Relaxed structures from a DFT study of interstitial Ta in HfSiO4 (I41/amd)

They can include metastable forms and reference structures, such as a clean host or a free molecule. Learned potentials proposed many of the starting structures, and made any amorphous part.

A periodic cell (Hf16O64Si16Ta, charge +5), relaxed in r2SCAN with forces of up to 0.32 eV/Å left:
97
Lattice="6.5812 -6.5812 5.9708 6.5812 6.5812 5.9708 -6.5812 -6.5812 5.9708" pbc="T T T"
Ta 1.72 0.08 1.842
O -1.257 -1.749 2.625
O 1.136 -1.592 2.628
Si -0.13 -1.66 3.776
Hf 3.479 1.779 3.833
O 3.111 -0.442 3.943
O 3.353 -2.876 4.157
O 0.004 -2.87 4.808
O -0.045 -0.383 4.76
Hf 0.034 -4.944 5.205
Si 3.232 -1.597 5.186
O -2.101 -4.826 5.495
O 2.092 1.634 5.543
O 4.489 -4.986 5.634
O 2.072 -4.934 5.648
O 4.527 1.655 5.642
O -4.633 -5.177 6.189
O 4.482 -1.512 6.217
O 2.038 -1.626 6.271
Hf 6.343 4.728 6.608
Si 3.278 -4.922 6.736
Si -3.103 -4.777 6.697
Hf -0.02 -1.652 6.745
Hf 6.558 -1.606 6.711
Si 3.261 1.646 6.682
O -0.034 -6.153 7.111
O -0.021 -3.723 7.126
O 6.386 -3.689 7.063
O 6.618 0.417 7.112
O 6.647 2.822 7.104
O 6.428 -6.169 7.274
O -2.977 -6.113 7.744
O 3.266 2.872 7.748
O 3.331 -6.131 7.82
O 3.315 -3.693 7.798
O 3.259 0.444 7.769
O -3.121 -3.69 7.856
Hf 3.257 -8.196 8.227
Si 0.033 -4.94 8.192
Si 6.334 -4.75 8.219
Hf 3.264 -1.635 8.189
Si 6.628 1.609 8.198
Hf -2.944 -8.549 8.272
O 1.264 -8.203 8.607
O 5.326 -1.661 8.62
O 7.769 -1.693 8.607
O -1.232 -1.614 8.637
O 1.208 -1.624 8.625
O -1.091 -8.253 8.654
O 7.836 -5.003 8.991
O 5.393 1.644 9.229
O -1.153 -4.961 9.323
O 1.238 -4.945 9.276
O 7.815 1.639 9.3
O 5.335 -4.82 9.417
Hf 3.372 1.666 9.555
Si 0.128 -8.238 9.736
Hf 3.249 -4.921 9.733
Si 6.556 -1.664 9.693
Si -0.007 -1.622 9.696
Hf 9.85 1.576 9.741
O 3.222 -9.475 10.125
O 3.303 -7.017 10.119
O 9.829 -2.842 10.13
O 3.298 -0.36 10.148
O 9.832 -0.429 10.107
O 3.178 -2.829 10.179
O 0.065 -9.46 10.782
O 0.057 -7.02 10.783
O -0.025 -2.877 10.764
O 6.624 -2.89 10.778
O 6.549 -0.443 10.773
O -0.022 -0.453 10.851
Hf -0.095 -11.485 11.144
Si 3.279 -8.24 11.195
Hf 0.059 -4.992 11.178
Si 3.305 -1.586 11.197
Si 9.791 -1.618 11.182
Hf 6.529 -4.926 11.325
O 2.08 -4.977 11.603
O 4.507 -4.952 11.662
O 2.07 -8.266 12.289
O 4.508 -8.233 12.263
O 4.509 -1.743 12.292
O 11.007 -1.654 12.255
O 8.626 -1.599 12.281
O 2.093 -1.394 12.397
Si 3.276 -5.027 12.686
Hf 6.633 -1.631 12.652
O 6.621 -6.139 13.127
O 6.624 -3.717 13.146
O 3.276 -6.19 13.789
O 3.241 -3.809 13.771
Hf 3.273 -8.201 14.166
Si 6.628 -4.94 14.229
O 5.368 -4.919 15.268
O 7.811 -4.954 15.369

A periodic cell (Hf42O168Si42Ta, charge -2, atomic moments summing to 0.7 μB), relaxed in r2SCAN with forces of up to 0.14 eV/Å left:
253
Lattice="-13.1625 0 5.9708 -6.5812 -13.1625 0 3.2906 3.2906 14.927" pbc="T T T"
O -4.5 -8.223 0.331
Si -3.301 -4.925 0.746
O -6.575 -10.283 1.143
O -6.572 -12.719 1.159
O -9.875 -12.745 1.819
O -3.299 -6.142 1.82
O -3.291 -3.709 1.825
Si -6.576 -11.493 2.227
Si -6.581 -4.917 2.238
Hf -3.275 -1.644 2.246
O -7.782 -8.192 2.644
O -5.355 -8.198 2.649
O -1.208 -1.658 2.664
O -5.357 -1.648 2.652
O -11.939 -11.512 3.317
O -7.804 -11.473 3.292
O -5.363 -11.449 3.303
O -7.802 -4.923 3.311
O -5.366 -4.909 3.319
Hf -9.863 -11.516 3.73
Si -6.571 -8.173 3.724
Hf -9.883 -4.931 3.728
Hf -3.285 -4.917 3.74
Si -6.575 -1.639 3.729
O -9.866 -7.002 4.145
O -3.298 -6.963 4.149
O -3.294 -0.422 4.142
O -9.85 -9.44 4.154
O -9.87 -2.853 4.155
O -3.283 -2.848 4.155
O -0.027 -0.376 4.737
O -13.156 -9.439 4.822
O -6.599 -9.368 4.814
O -13.16 -6.999 4.804
O -6.569 -6.962 4.803
O -6.584 -2.851 4.813
O -6.576 -0.42 4.8
Hf -13.154 -11.514 5.214
Hf -6.603 -11.435 5.182
Si -9.862 -8.216 5.224
Hf -13.169 -4.921 5.212
Hf -6.584 -4.913 5.229
Si -9.87 -1.636 5.243
Si -3.289 -1.629 5.235
O -17.666 -11.49 5.612
O -15.227 -11.487 5.605
O -11.088 -11.512 5.636
O -8.666 -11.524 5.628
O -2.083 -4.959 5.624
O -11.093 -4.938 5.622
O -8.659 -4.934 5.627
O -4.514 -4.905 5.65
O -15.225 -8.221 6.293
O -11.081 -8.227 6.296
O -8.646 -8.207 6.303
O -4.495 -8.193 6.302
O -11.096 -1.627 6.303
O -8.643 -1.629 6.3
O -4.518 -1.639 6.301
O -2.089 -1.608 6.322
Si -16.443 -11.49 6.681
Si -9.87 -11.517 6.713
Hf -13.152 -8.221 6.708
Hf -6.568 -8.214 6.714
Si -9.877 -4.921 6.71
Si -3.283 -4.919 6.714
Hf -13.149 -1.642 6.73
Hf -6.592 -1.642 6.724
O -13.135 -10.298 7.12
O -6.628 -10.294 7.139
O -13.166 -6.152 7.111
O -6.579 -6.149 7.13
O -13.183 -3.722 7.113
O -6.592 -3.718 7.14
O -6.566 0.434 7.111
O 0.102 0.398 7.153
O -9.855 0.45 7.726
O -16.438 -10.272 7.757
O -9.857 -10.301 7.791
O -9.876 -6.157 7.772
O -3.287 -6.13 7.802
O -9.877 -3.705 7.766
O -3.279 -3.709 7.802
O -3.29 0.434 7.797
Si -13.133 -11.517 8.193
Hf -16.439 -8.206 8.209
Hf -9.851 -8.23 8.201
Hf -3.275 -8.18 8.23
Si -13.179 -4.938 8.193
Si -6.583 -4.939 8.217
Hf -3.295 -1.64 8.212
Si 0.02 1.646 8.205
Hf -9.871 -1.607 8.291
O -14.357 -8.226 8.593
O -11.929 -8.231 8.618
O -7.776 -8.235 8.61
O -5.351 -8.227 8.627
O -11.958 -1.678 8.607
O -7.788 -1.638 8.619
O -5.368 -1.643 8.63
O -1.249 -1.664 8.674
O -14.346 -11.509 9.259
O -11.919 -11.533 9.275
O -14.391 -4.956 9.27
O -7.797 -4.967 9.294
O -11.959 -4.943 9.256
O -5.364 -4.939 9.288
O -1.198 1.607 9.282
O 1.239 1.682 9.28
Hf -16.419 -11.498 9.639
Si -13.155 -8.251 9.686
Si -6.573 -8.229 9.702
Hf -9.887 -4.99 9.699
Hf -3.306 -4.922 9.718
Si -13.14 -1.672 9.725
Si -6.59 -1.656 9.711
Si -0.014 -1.686 9.725
Hf -3.274 1.636 9.699
O -9.842 -2.925 10.032
O -9.919 -0.288 10.024
O -9.85 -9.477 10.121
O -16.396 -9.358 10.059
O -9.8 -7.079 10.055
O -3.294 -7.005 10.123
O -3.309 -2.861 10.129
O -3.307 -0.428 10.122
O -13.133 -9.467 10.762
O -6.582 -9.449 10.78
O -13.206 -7.048 10.769
O -6.582 -7.017 10.785
O -13.211 -2.91 10.783
O -6.568 -2.881 10.777
O -6.601 -0.438 10.785
O 0.028 -0.438 10.772
Si -16.442 -8.19 11.186
Si -9.86 -8.243 11.183
Si -3.294 -8.22 11.205
Hf -13.124 -5 11.186
Hf -6.637 -4.933 11.217
Si -3.317 -1.641 11.207
Hf -6.551 1.627 11.178
Hf 0.013 1.637 11.191
Si -10.153 -2.125 11.435
O -11.09 -5.3 11.511
O -15.165 -11.368 11.568
O -17.633 -11.061 11.641
O -8.7 -4.889 11.613
O -4.522 -4.934 11.614
O -2.083 -4.93 11.615
O -4.487 1.645 11.604
O -2.056 1.642 11.608
O 2.08 1.647 11.61
Ta -11.234 -0.111 11.866
O -11.087 -8.252 12.249
O -15.232 -8.219 12.276
O -8.654 -8.214 12.276
O -4.509 -8.21 12.284
O -8.667 -1.866 12.263
O -4.529 -1.647 12.286
O -2.09 -1.625 12.276
O -10.782 -3.24 12.513
Si -16.347 -11.317 12.658
Hf -13.154 -8.265 12.674
Hf -6.583 -8.225 12.69
Si -3.303 -4.926 12.688
Si -9.959 -4.774 12.711
Hf -13.159 -1.823 12.749
Hf -6.664 -1.669 12.694
Hf -0.012 -1.645 12.698
Si -3.275 1.662 12.688
O -13.144 -10.316 13.111
O -6.573 -10.298 13.1
O -13.169 -6.248 13.135
O -6.587 -6.163 13.101
O -13.255 -3.865 13.093
O -6.576 -3.739 13.138
O -6.588 0.422 13.084
O 0.005 0.436 13.097
O -9.896 0.507 13.626
O -9.859 -10.284 13.762
O -16.336 -10.225 13.835
O -9.982 -6.115 13.753
O -3.287 -6.144 13.764
O -3.281 -3.709 13.768
O -3.285 0.443 13.765
O -9.361 -3.867 14.059
Hf -9.896 -1.799 14.114
Hf -9.879 -8.163 14.158
Hf -3.289 -8.212 14.179
Si -13.174 -5.031 14.207
Si -6.569 -4.965 14.205
Hf -3.315 -1.634 14.175
Si -6.574 1.621 14.179
Si 0.009 1.649 14.181
O -11.937 -8.262 14.595
O -14.375 -8.238 14.609
O -7.796 -8.216 14.597
O -5.364 -8.225 14.597
O -11.973 -1.826 14.625
O -7.799 -1.579 14.594
O -5.364 -1.648 14.614
O -1.225 -1.629 14.592
O -14.385 -4.992 15.291
O -11.947 -4.938 15.271
O -5.32 -4.933 15.251
O -7.792 1.613 15.259
O -5.361 1.628 15.261
O -1.209 1.644 15.257
O 1.224 1.652 15.262
O -7.696 -5.113 15.369
Si -13.151 -8.246 15.672
Si -6.579 -8.229 15.677
Hf -9.812 -4.956 15.701
Hf -3.276 -4.916 15.668
Si -6.594 -1.639 15.673
Hf -9.861 1.64 15.672
Hf -3.282 1.658 15.663
O -9.861 -9.458 16.091
O -16.461 -9.444 16.119
O -9.86 -7.035 16.077
O -3.28 -2.845 16.087
O -9.91 -0.424 16.05
O -3.291 -0.414 16.083
O -9.93 -2.897 16.186
O -6.609 -2.867 16.745
O -13.16 -9.46 16.754
O -13.147 -7.029 16.754
O -6.544 -7.038 16.784
O -13.206 -2.874 16.804
O -6.575 -0.432 16.77
Si -9.862 -8.242 17.16
Hf -6.56 -4.953 17.175
Hf -13.158 -4.944 17.175
Si -9.899 -1.62 17.158
Hf -6.573 1.635 17.177
O -11.104 -4.966 17.616
O -8.641 -4.957 17.613
O -8.652 1.642 17.578
O -4.503 1.648 17.58
O -15.235 -8.215 18.244
O -11.08 -8.23 18.235
O -8.67 -1.599 18.238
O -11.101 -1.597 18.265
Hf -13.158 -8.226 18.647
Si -9.874 -4.935 18.666
Si -9.867 1.657 18.662
O -13.17 -6.15 19.069
O -13.163 -3.714 19.087
O -6.58 2.867 19.076
O -9.868 0.447 19.745
O -9.87 2.88 19.73
Si -13.158 -4.936 20.152
O -11.956 -1.639 20.567

A periodic cell (Hf16O64Si16Ta, charge -2, atomic moments summing to 0.7 μB), relaxed in r2SCAN with forces of up to 0.41 eV/Å left:
97
Lattice="6.5812 -6.5812 5.9708 6.5812 6.5812 5.9708 -6.5812 -6.5812 5.9708" pbc="T T T"
O -1.162 -1.595 2.682
O 1.239 -1.625 2.664
Hf 3.302 1.664 3.7
Si 0.043 -1.592 3.763
O 3.271 -2.844 4.133
O 3.247 -0.41 4.143
O 0.031 -2.822 4.817
O 0.028 -0.389 4.846
Hf -0.034 -4.895 5.191
Si 3.281 -1.633 5.214
O 4.588 1.527 5.523
O 2.065 -4.922 5.623
O -2.02 -4.877 5.707
O 4.488 -4.925 5.663
O -4.501 -4.828 5.673
O 2.172 1.662 5.695
O 4.525 -1.67 6.248
O 2.088 -1.615 6.324
Si -3.269 -4.885 6.708
Si 3.261 -4.921 6.717
Hf 6.584 -1.662 6.679
Hf 0.002 -1.596 6.732
Si 3.5 1.553 6.698
Hf 6.532 4.905 6.749
O -0.001 -6.099 7.089
O 0.046 -3.664 7.141
O 6.577 0.422 7.117
O 6.597 2.847 7.122
O 6.603 -6.145 7.181
O 6.597 -3.704 7.161
O 3.798 2.864 7.663
O -3.325 -6.111 7.793
O 3.281 -6.116 7.814
O -3.273 -3.687 7.824
O 3.267 -3.7 7.791
O 3.468 0.35 7.756
Hf -3.308 -8.196 8.191
Si 0.014 -4.906 8.175
Hf 3.286 -1.659 8.222
Si 6.579 1.639 8.215
Hf 3.361 -8.188 8.254
Si 6.6 -4.91 8.254
O -1.27 -8.163 8.64
O 1.186 -8.229 8.571
O -1.231 -1.664 8.629
O 5.367 -1.659 8.56
O 7.812 -1.582 8.591
O 1.198 -1.642 8.671
O -1.209 -4.935 9.234
O 1.222 -4.952 9.271
O 5.351 -4.904 9.279
O 7.822 -4.893 9.316
O 5.384 1.648 9.31
O 7.824 1.651 9.262
Hf 3.099 1.69 9.54
Si 6.575 -1.597 9.636
Si -0.025 -8.279 9.67
Hf 3.303 -4.936 9.695
Si -0.041 -1.671 9.736
O 1.107 0.928 9.651
Hf 9.918 1.673 9.692
O 3.318 -9.428 10.096
O 3.276 -7.003 10.13
O 3.27 -2.858 10.129
O 9.879 -2.839 10.148
O 3.304 -0.428 10.063
O 9.904 -0.4 10.08
O 6.585 -2.813 10.683
O 6.51 -0.381 10.705
O 0.02 -9.486 10.762
O 0.045 -7.055 10.752
O -0.01 -2.931 10.761
O -0.242 -0.565 10.917
Si 3.298 -8.231 11.191
Hf 0.046 -4.971 11.155
Si 3.206 -1.599 11.162
Si 9.871 -1.584 11.185
Hf -0.011 -11.611 11.261
Hf 6.53 -4.843 11.333
O 4.44 -5.007 11.54
O 2.063 -4.933 11.614
O 1.985 -1.611 12.23
O 8.596 -1.49 12.18
O 2.086 -8.234 12.268
O 4.509 -8.225 12.271
O 11.04 -1.6 12.309
O 4.38 -1.531 12.266
Hf 6.431 -1.568 12.563
Si 3.293 -4.92 12.678
O 6.019 -3.573 12.916
O 6.47 -6.161 13.15
Ta 8.196 -3.469 13.292
O 3.268 -3.69 13.737
O 3.31 -6.131 13.757
Hf 3.3 -8.201 14.174
Si 6.771 -5.028 14.362
O 5.39 -4.93 15.317

A periodic cell (Hf16O64Si16Ta, atomic moments summing to 0.6 μB), relaxed in r2SCAN with forces of up to 0.47 eV/Å left:
97
Lattice="6.5812 -6.5812 5.9708 6.5812 6.5812 5.9708 -6.5812 -6.5812 5.9708" pbc="T T T"
Ta 1.651 -0.007 2.236
O 1.262 -2.112 2.569
O -1.177 -1.652 2.628
Si 0.078 -1.562 3.707
Hf 3.375 1.687 3.733
O 3.091 -0.484 4.048
O 3.391 -2.909 4.171
O 0.019 -2.81 4.81
O -0.119 -0.421 4.922
Hf -0.051 -4.886 5.223
Si 3.256 -1.661 5.204
O -4.516 -4.818 5.523
O -2.128 -4.956 5.635
O 4.484 -4.956 5.635
O 2.049 -4.932 5.638
O 2.055 1.627 5.622
O 4.487 1.576 5.625
O 2.061 -1.664 6.295
O 4.492 -1.548 6.251
Si -3.376 -5.015 6.738
Si 3.268 -4.926 6.716
Hf -0.029 -1.632 6.712
Hf 6.571 -1.602 6.694
Si 3.265 1.632 6.709
Hf 6.538 4.85 6.712
O -0.004 -6.143 7.144
O 6.433 -6.066 7.149
O -0.018 -3.712 7.118
O 6.473 -3.641 7.087
O 6.572 0.414 7.145
O 6.477 2.797 7.069
O 3.293 -6.135 7.805
O -3.285 -3.76 7.817
O 3.285 -3.695 7.784
O 3.259 0.432 7.8
O 3.296 2.868 7.762
O -2.825 -6.2 7.876
Hf -3.065 -8.454 8.208
Hf 3.345 -8.217 8.208
Si 0.005 -4.915 8.205
Si 6.417 -4.773 8.208
Hf 3.269 -1.625 8.207
Si 6.559 1.639 8.211
O -1.08 -8.264 8.613
O 1.306 -8.206 8.628
O 1.212 -1.615 8.615
O 5.339 -1.642 8.632
O 7.779 -1.649 8.61
O -1.224 -1.652 8.654
O 1.23 -4.929 9.271
O -1.153 -4.834 9.347
O 5.284 -4.829 9.329
O 7.71 -4.789 9.268
O 7.787 1.648 9.272
O 5.356 1.662 9.298
Si 0.103 -8.215 9.702
Hf 3.246 -4.927 9.722
Si 0.012 -1.621 9.707
Si 6.57 -1.624 9.7
Hf 9.842 1.596 9.715
Hf 3.277 1.673 9.705
O 3.339 -9.417 10.079
O 3.317 -6.997 10.137
O 9.871 -2.857 10.124
O 3.308 -0.417 10.121
O 9.858 -0.436 10.118
O 3.192 -2.848 10.164
O 0.029 -9.422 10.772
O 0.036 -6.99 10.763
O 0.068 -2.843 10.791
O 6.6 -2.84 10.781
O 0.017 -0.411 10.794
O 6.576 -0.406 10.778
Hf -0.024 -11.482 11.142
Si 3.299 -8.236 11.193
Hf -0.005 -4.933 11.193
Hf 6.545 -4.913 11.245
Si 3.305 -1.612 11.212
Si 9.866 -1.641 11.193
O 2.052 -4.972 11.624
O 4.484 -4.967 11.614
O 2.06 -8.254 12.249
O 4.553 -1.747 12.245
O 4.48 -8.277 12.307
O 8.661 -1.633 12.269
O 11.082 -1.646 12.262
O 2.129 -1.447 12.368
Si 3.278 -5.04 12.684
Hf 6.63 -1.617 12.672
O 6.549 -6.136 13.123
O 6.572 -3.709 13.09
O 3.268 -6.243 13.759
O 3.327 -3.857 13.774
Hf 3.28 -8.283 14.178
Si 6.561 -4.916 14.179
O 7.78 -4.905 15.234
O 5.353 -4.929 15.267

A periodic cell (Hf16O64Si16Ta, charge +2, atomic moments summing to 0.8 μB), relaxed in r2SCAN with forces of up to 0.38 eV/Å left:
97
Lattice="6.5812 -6.5812 5.9708 6.5812 6.5812 5.9708 -6.5812 -6.5812 5.9708" pbc="T T T"
O -1.212 -1.681 2.613
O 1.204 -1.684 2.596
Si 0 -1.685 3.682
Hf 3.305 1.651 3.696
O 3.224 -0.419 4.119
O 3.281 -2.88 4.179
O 0.003 -0.453 4.721
O 0.008 -2.873 4.789
Hf -0.013 -4.93 5.209
Si 3.275 -1.601 5.225
O 2.067 -5.003 5.642
O 4.513 -4.955 5.58
O -4.506 -4.9 5.607
O -2.074 -4.919 5.611
O 4.5 1.623 5.617
O 2.047 1.692 5.614
O 2.073 -1.659 6.293
O 4.538 -1.618 6.253
Si -3.29 -4.887 6.679
Si 3.31 -4.947 6.694
Hf -0.002 -1.688 6.665
Si 3.276 1.639 6.688
Hf 6.582 4.916 6.683
Hf 6.594 -1.608 6.78
O 6.568 -3.72 7.026
O 6.586 -6.159 7.092
O 0.008 -6.113 7.078
O 0.005 -3.711 7.11
O 6.569 2.856 7.108
O 6.573 0.426 7.168
O 3.339 -6.16 7.773
O -3.312 -6.092 7.759
O -3.265 -3.694 7.769
O 3.301 -3.72 7.759
O 3.283 0.415 7.761
O 3.265 2.848 7.78
Hf -3.369 -8.099 8.114
Si 6.581 -4.914 8.138
Hf 3.337 -8.232 8.183
Si 0.008 -4.918 8.194
Hf 3.293 -1.651 8.2
Si 6.553 1.658 8.205
O 1.27 -8.082 8.561
O 5.376 -1.688 8.624
O 7.795 -1.708 8.63
O -1.2 -1.636 8.586
O 1.224 -1.633 8.599
O -1.173 -7.811 8.686
Ta -1.531 -9.879 9.08
O 5.374 -4.917 9.233
O 7.795 -4.911 9.224
O -1.203 -4.943 9.276
O 1.229 -4.949 9.263
O 5.345 1.66 9.278
O 7.751 1.671 9.293
Si 0.145 -7.961 9.684
Hf 3.291 -4.936 9.673
Si 0.009 -1.663 9.672
Si 6.583 -1.695 9.719
Hf 9.748 1.47 9.731
Hf 3.312 1.642 9.678
O 3.274 -9.437 10.08
O 3.287 -7 10.109
O 3.321 -2.868 10.094
O 9.901 -2.914 10.091
O 9.842 -0.529 10.096
O 3.328 -0.432 10.096
O -0.055 -9.4 10.524
O -0.002 -2.873 10.751
O 6.575 -2.886 10.848
O 0.034 -0.479 10.794
O 6.592 -0.447 10.766
O 0.14 -6.941 10.888
Hf 6.59 -5.009 11.045
Hf 0.037 -11.62 11.186
Si 3.285 -8.23 11.173
Hf 0.004 -4.883 11.21
Si 3.321 -1.651 11.167
Si 9.876 -1.725 11.183
O 4.549 -4.97 11.609
O 2.087 -4.878 11.592
O 2.054 -8.284 12.245
O 4.508 -8.218 12.244
O 2.084 -1.64 12.226
O 8.657 -1.705 12.253
O 11.094 -1.677 12.251
O 4.523 -1.633 12.282
Si 3.301 -4.974 12.657
Hf 6.621 -1.546 12.65
O 6.712 -6.167 12.926
O 6.385 -3.664 13.477
O 3.192 -6.191 13.726
O 3.356 -3.741 13.76
Si 6.67 -5.173 14.15
Hf 3.302 -8.254 14.154
O 5.371 -5.403 15.145
O 7.816 -5.065 15.262

A periodic cell (Hf16O64Si16Ta, charge +4, atomic moments summing to 0.8 μB), relaxed in r2SCAN with forces of up to 0.22 eV/Å left:
97
Lattice="6.5812 -6.5812 5.9708 6.5812 6.5812 5.9708 -6.5812 -6.5812 5.9708" pbc="T T T"
O 1.241 -1.799 2.592
O -1.206 -1.839 2.661
Si 0.105 -1.829 3.7
Hf 3.374 1.593 3.736
O 3.27 -2.897 4.132
O 3.274 -0.466 4.121
O -0.147 -0.312 4.384
O 0.065 -2.845 4.904
Hf 0.005 -4.949 5.231
Si 3.263 -1.678 5.201
O -4.518 -5.017 5.646
O -2.07 -4.923 5.635
O 4.518 -4.902 5.61
O 4.541 1.571 5.645
O 2.068 -5 5.653
O 2.103 1.59 5.658
O 4.482 -1.686 6.282
O 2.034 -1.61 6.271
Hf 6.538 -1.625 6.558
Hf 6.626 4.79 6.617
Si -3.292 -4.964 6.714
Si 3.304 -4.908 6.675
Si 3.325 1.565 6.715
Hf 0.014 -1.729 6.802
O 6.688 -3.7 6.963
O -0.006 -6.175 7.109
O 6.575 2.772 7.086
O 6.342 -6.289 7.168
O 0.018 -3.75 7.165
O 6.64 0.341 7.176
O 3.488 -6.191 7.744
O -3.261 -6.167 7.806
O -3.314 -3.724 7.77
O 3.232 -3.74 7.801
O 3.325 0.381 7.804
O 3.287 2.78 7.795
Hf 3.175 -8.421 8.139
Hf -3.268 -8.252 8.194
Si 0.001 -4.985 8.205
Hf 3.271 -1.629 8.188
Si 6.597 1.595 8.217
Si 7.003 -3.835 8.508
O -1.214 -8.247 8.586
O 1.211 -8.197 8.604
O -1.203 -1.682 8.622
O 1.211 -1.658 8.617
O 5.326 -1.647 8.624
Ta 5.319 -6.335 8.723
O 7.634 -2.205 8.696
O 5.559 -4.409 9.228
O -1.186 -4.966 9.299
O 1.22 -5.025 9.284
O 7.905 -4.832 9.34
O 5.38 1.657 9.293
O 7.81 1.663 9.289
Si -0.017 -8.258 9.662
Si 0.011 -1.676 9.706
Hf 3.3 1.618 9.729
Hf 9.882 1.623 9.679
Hf 3.158 -4.768 9.764
Si 6.452 -1.625 9.77
O 3.513 -6.99 10.035
O 3.227 -9.429 10.1
O 9.924 -2.91 10.102
O 3.249 -2.804 10.121
O 9.805 -0.492 10.072
O 3.312 -0.414 10.103
O -0.004 -9.475 10.71
O 6.635 -0.395 10.743
O -0.023 -7.043 10.751
O 0.041 -2.922 10.75
O 0.002 -0.489 10.799
O 6.518 -2.819 10.882
Hf 0.006 -11.563 11.172
Si 3.331 -8.21 11.177
Hf -0.001 -4.987 11.198
Si 9.871 -1.694 11.174
Si 3.294 -1.591 11.203
Hf 6.66 -4.852 11.318
O 4.53 -4.943 11.55
O 2.091 -4.948 11.606
O 2.099 -8.154 12.256
O 4.554 -8.242 12.254
O 8.645 -1.711 12.262
O 11.075 -1.721 12.275
O 2.081 -1.63 12.268
O 4.519 -1.621 12.257
Si 3.335 -4.968 12.678
Hf 6.56 -1.637 12.71
O 6.589 -6.184 13.031
O 6.622 -3.754 13.141
O 3.349 -3.748 13.745
O 3.306 -6.19 13.75
Hf 3.365 -8.261 14.172
Si 6.598 -5.009 14.188
O 5.379 -5.031 15.251
O 7.812 -5.013 15.26

A periodic cell (Hf16O64Si16Ta, atomic moments summing to 0.7 μB), relaxed in r2SCAN with forces of up to 0.33 eV/Å left:
97
Lattice="6.5812 -6.5812 5.9708 6.5812 6.5812 5.9708 -6.5812 -6.5812 5.9708" pbc="T T T"
O 1.218 -1.639 2.632
O -1.212 -1.58 2.662
Hf 3.366 1.771 3.629
Si 0.016 -1.658 3.719
O 3.308 -2.867 4.055
O 3.101 -0.192 4.18
O -0.03 -2.897 4.774
O 0.077 -0.417 4.807
Hf 0.062 -4.99 5.177
O 2.099 -5.254 5.519
Si 3.065 -2.159 5.499
O -2.063 -4.963 5.577
O -4.498 -4.917 5.613
O 4.483 -4.838 5.614
O 4.59 1.842 5.584
O 2.135 2.091 5.644
Ta 1.992 -0.098 5.841
O 4.513 -1.843 6.293
O 2.395 -3.225 6.562
Si -3.264 -4.92 6.669
Si 3.232 -4.759 6.72
Hf -0.042 -1.822 6.715
Hf 6.557 -1.638 6.681
Si 3.419 1.941 6.671
Hf 6.603 4.959 6.689
O 0.042 -6.212 7.128
O 6.599 -6.131 7.094
O -0.089 -3.831 7.083
O 6.606 -3.705 7.128
O 6.577 0.454 7.069
O 6.595 2.897 7.117
O 3.191 0.495 7.471
O -3.222 -3.675 7.722
O -3.25 -6.107 7.772
O 3.204 -6.079 7.76
O 3.421 2.978 7.871
O 3.852 -3.848 8.071
Hf -3.29 -8.18 8.231
Hf 3.292 -8.102 8.191
Si 0.044 -5 8.194
Si 6.618 -4.931 8.194
Hf 3.362 -1.842 8.211
Si 6.58 1.656 8.163
O -1.229 -8.192 8.627
O 1.219 -8.243 8.601
O 1.257 -1.732 8.561
O -1.174 -1.649 8.593
O 5.395 -1.553 8.585
O 7.827 -1.615 8.609
O 1.273 -4.888 9.247
O 5.353 1.601 9.225
O 7.799 1.655 9.233
O 5.476 -5.087 9.347
O -1.162 -4.971 9.271
O 7.852 -4.841 9.252
Si 0.001 -8.223 9.684
Hf 3.372 -4.946 9.72
Si 0.053 -1.64 9.665
Si 6.6 -1.602 9.661
Hf 9.879 1.627 9.672
Hf 3.311 1.69 9.714
O 9.93 -2.778 10.049
O 3.29 -0.413 10.025
O 9.961 -0.417 10.044
O 3.279 -7.005 10.09
O 3.301 -9.434 10.156
O 3.29 -2.849 10.177
O 6.533 -2.814 10.735
O 0.048 -0.408 10.729
O 0.021 -9.446 10.754
O 0.013 -7.003 10.757
O 0.043 -2.836 10.765
O 6.574 -0.422 10.76
Hf 6.58 -4.833 11.138
Hf -0.023 -11.503 11.182
Si 3.279 -8.202 11.192
Hf 0.058 -4.914 11.16
Si 3.297 -1.573 11.182
Si 9.898 -1.586 11.164
O 2.091 -4.919 11.603
O 4.534 -4.942 11.61
O 8.666 -1.635 12.226
O 2.07 -8.192 12.268
O 4.507 -8.141 12.254
O 2.085 -1.556 12.269
O 4.515 -1.574 12.261
O 11.106 -1.582 12.254
Si 3.306 -4.887 12.673
Hf 6.581 -1.644 12.663
O 6.772 -6.165 13.06
O 6.539 -3.709 13.09
O 3.302 -6.11 13.743
O 3.309 -3.658 13.717
Hf 3.31 -8.173 14.154
Si 6.627 -4.931 14.156
O 5.4 -4.985 15.215
O 7.849 -4.893 15.217
